Cu1 Pd2 Zn1 in Fm-3m, (110) plane strained biaxially by -1.6% by r²SCAN+SOC -> density of states within about 0.2 eV of the Fermi level 0.162 states/eV per atom, mean Fermi velocity 10.15 10⁵ m/s, energy relative to the unstrained cell 6.727 meV/atom, mean in-plane stress, positive in tension -5.168 GPa
F5 Pd1 Rb2 in P4/mmm by HSE12s -> density of states within about 0.2 eV of the Fermi level 0.055 states/eV per atom
TiFe3Al2 in P4/mmm by WC -> net moment 0.22 μB per atom
Al2 Co1 Ir1 in Fm-3m by PBEsol+DMFT -> largest lasting moment of a d shell in the paramagnet 0.246 μB, largest instantaneous moment of a d shell 1.353 μB, mass enhancement of the quasiparticles 1.426
Cu1 Fr5 O2 Te1 in P4/mmm by DFT (PBEsol) -> calculated smallest direct gap 0.303 eV
Ag1 O1 Te1 in P1, under biaxial strain of -3% in the (001) plane, other dimensions fixed by r2SCAN meta-GGA (remark: without LO-TO splitting) -> top optical phonon 656 cm⁻¹
HfAgCu in P4/nmm by DFT (PBEsol) -> energy of formation -0.07 eV per atom
TaZrC in P3m1 by r2SCAN meta-GGA -> resistivity times mean free path, ρλ (in the basal plane) 8.673 10⁻¹⁶ Ω m², resistivity times mean free path, ρλ (along c) 8.867 10⁻¹⁶ Ω m²
palmierite-type strontium orthovanadate, (10-10) plane strained biaxially by +3% by r2SCAN meta-GGA -> lattice constant a 5.536 Å, lattice constant c 20.73 Å, density 4.341 g/cm³, mean distance to the nearest neighbour 1.901 Å, shortest distance from V to its first shell of neighbours 1.703 Å, longest distance from V to its first shell of neighbours 1.721 Å [measured: unstrained Sr3V2O8 (R-3m): a = 5.62, c = 20.113 Å (powder, 295 K, X-ray diffraction)]
Ge1 K1 O5 Ta1 in C2/c by r²SCAN+D3(BJ)-ATM -> hole mass (harmonic mean over directions) 2.467 m_e
Ag1 O2 Sc1 in P63/mmc by r2SCAN meta-GGA (remark: without LO-TO splitting) -> top optical phonon 672 cm⁻¹
Cd3 Sn1 Te4 in I-42m by LAK -> volume 40.2 Å³ per atom
Cu2 Nb2 Sr1 in I4/mmm by DFT-LDA -> calculated band gap 0.00 eV
PdAuNiSn in P3m1 by MACE-MPA-0 (machine-learned potential) -> lowest optical phonon at the zone centre (negative if imaginary) 74.54 cm⁻¹
NbGaF6 in P312, -0.8% biaxial strain in the (0001) plane by DFT (PBEsol) -> calculated smallest direct gap 3.303 eV
Si2 Ti1 W1 in Pmn21 by SevenNet-0 (machine-learned potential) -> lowest optical phonon at the zone centre (negative if imaginary) 64.70 cm⁻¹
Ga2 In1 N5 Sc2 in C2/m by PET-OMAD-S (machine-learned potential) -> bulk modulus 194 GPa
Mo4 Ta1 W1 in Cmmm by PET-OMat-S (machine-learned potential) -> shear modulus (Hill average) 111.5 GPa, Young's modulus (Hill average) 291.2 GPa, Poisson's ratio (Hill average) 0.306, longitudinal speed of sound in a polycrystal 5.584 km/s, transverse speed of sound in a polycrystal 2.952 km/s, elastic Debye temperature 388.3 K
Au1 Sn2 in Fm-3m by HSE06 hybrid DFT (remark: doubtful) -> mean Fermi velocity 10.80 10⁵ m/s
Ge1 Mo2 Si3 in P4/mmm by DFT (PBEsol) -> energy of formation -0.50 eV per atom
Cd5 S1 Se3 Te1 in Imm2 by Stillinger-Weber (force field) (remark: without LO-TO splitting) -> top optical phonon 364 cm⁻¹
Ga4 Y1 Zn3 in P4/mmm by DFT (PBEsol) -> volume 17.6 Å³ per atom
CaGa3Al4 in P4/mmm by DFT-LDA -> calculated band gap 0.00 eV
Sc2In2YN5 in C2/m by r2SCAN meta-GGA -> mean electron mass 0.52 electron masses
TaPdZn2 in P4/mmm by HSE06 hybrid DFT -> calculated band gap 0.00 eV
MoGaSb in I4mm by DFT-LDA -> density of states within about 0.4 eV of the Fermi level 0.273 states/eV per atom
ScMnRuSi2 in I-4m2 by DFT-LDA -> net moment 0.53 μB per atom
NbTi3N4 in Pmmm, on the lattice of HfTi3N4 by HSE06 hybrid DFT -> density of states within about 0.2 eV of the Fermi level 0.354 states/eV per atom
As2 In5 P3 in Imm2 by r2SCAN meta-GGA -> bulk modulus 64 GPa
HfTi3Sn2C6 in P3m1 by B1WC -> calculated smallest direct gap 1.986 eV
YScAl2N4 in P2/m by r2SCAN meta-GGA -> lattice constant a 5.352 Å, lattice constant b 3.123 Å, lattice constant c 5.409 Å, density 4.754 g/cm³, mean distance to the nearest neighbour 2.147 Å, β of the conventional cell 109.6 °
Au1 In2 Lu1 O6 in P-1 by HSE06 hybrid DFT -> lowest optical phonon at the zone centre (negative if imaginary) 46.71 cm⁻¹